With r2SCAN+rVV10, we obtain for orthorhombic CrSeCl (Pmmn) a bulk modulus of 36 GPa. With r2SCAN+rVV10, we obtain for Tl2GeSe3 (P-1) a bulk modulus of 22 GPa. Calculations on hexagonal Zr10Si3Sb3 (P-62m) with r2SCAN yield a mass density of 6.76 g/cm^3, an energy relative to competing phases of 83 meV per atom, a cohesive energy E_c of 5.69 eV/atom and a D(E_F) of 0.55 per eV per atom. With r2SCAN+rVV10, we obtain for hexagonal ScCd3 (P63/mmc) a net magnetic moment μ of 0.00 μB/atom. With r2SCAN, we obtain for CsCl-type IrAl(210) a surface energy of 2.38 J m-2. With r2SCAN+rVV10, we obtain for monoclinic Ag2CdGeTe2Se2 (C2) a net magnetic moment μ of 0.00 μB/atom. Calculations on orthorhombic LaSn2 (Cmmm) with r2SCAN+rVV10 yield a bulk modulus of 53 GPa. With r2SCAN, we obtain for tetragonal VNi (P4/mmm) a mass density of 7.82 g/cm^3, an energy relative to competing phases of 20 meV per atom and a D(E_F) of 0.87 per eV per atom. With G₀W₀@r2SCAN (with r2SCAN's spin-orbit coupling added), we obtain for monoclinic GeSbSe (C2/m) a theoretical direct QP gap (G₀W₀+SOC) of 1.23 eV and a theoretical direct QP gap minus fundamental QP gap (G_0W_0, SOC included) of 0.52 eV. Calculations on YNiGe3 (Cmmm) with r2SCAN yield a net magnetic moment μ of 0.00 μB/atom. With r2SCAN, we obtain for SnS2 (Fd-3m) a rigidity modulus of 30 GPa and a Young's modulus of elasticity of 73 GPa. With an optimally tuned hybrid with spin-orbit coupling, we obtain for monoclinic VO(AsO4) (vanadyl arsenate) (P21/c) a theoretical band gap of 4.73 eV. With r2SCAN, we obtain for hexagonal Sc5Te3 (P63/mcm) a largest atomic magnetic moment of 0.20 μ_B, a magnetization of 0.00 T, a magnitude of the spin polarization at the Fermi level of 0.00 % and a FM stabilisation energy against the most favourable competing order of -7 meV per magnetic atom. With r2SCANh, we obtain for hexagonal LaRhIn (P-62m) a theoretical band gap of 0.00 eV. Calculations on orthorhombic CsY2CuS4 (Cmcm) with r2SCAN+rVV10 yield a bulk modulus of 61 GPa. Calculations on hexagonal PrMg5 (P6/mmm) (pH: 7) with a Pourbaix diagram (r2SCAN, with tabulated energies of ions and oxides) yield a thermodynamic driving force for aqueous decomposition at pH 7 and a potential of 0 V of 4.49 eV/atom, an atomic fraction lost to dissolution or gas evolution at pH 7 and 0 V (excluding O and H) of 100 % and a volume of O-bearing solid corrosion products normalized to the volume of material consumed (pH 7, 0 V) of 0.0. Calculations on tetragonal Ag2MgGeS4(211) (I-4) with r2SCAN yield a surface energy of 0.50 J m-2. Calculations on orthorhombic GdLuO3 (Pnma) with r2SCAN yield a net magnetic moment μ of 0.00 μB/atom. Calculations on monoclinic Gd2Si2O7 (gadolinium pyrosilicate) (P21/c) with r2SCAN (remark: the magnetic order is undecided) yield a net magnetic moment μ of 0.00 μB/atom. Calculations on orthorhombic Y2Te3 (yttrium(III) telluride) (Fddd) with r2SCAN+rVV10 yield a net magnetic moment μ of 0.00 μB/atom. With r2SCAN, we obtain for a neutral O vacancy in monoclinic Ba2Ru3O10 (C2/m) (under oxygen-rich conditions) a formation energy E_f of 1.05 eV. With r2SCAN, we obtain for tetragonal La8Hf15FeIr16 (P-4m2) a mass density of 12.95 g/cm^3, an energy relative to competing phases of 26 meV per atom, a cohesive energy E_c of 7.00 eV/atom and a D(E_F) of 0.83 per eV per atom. Calculations on Heusler ScPd2Al (Fm-3m) with r2SCAN yield a mass density of 7.41 g/cm^3, an energy relative to competing phases of -34 meV per atom, a cohesive energy E_c of 4.92 eV/atom and a D(E_F) of 0.46 per eV per atom. Calculations on orthorhombic Sc3As2Se(010) (Immm) with r2SCAN yield a work function of 3.40 eV.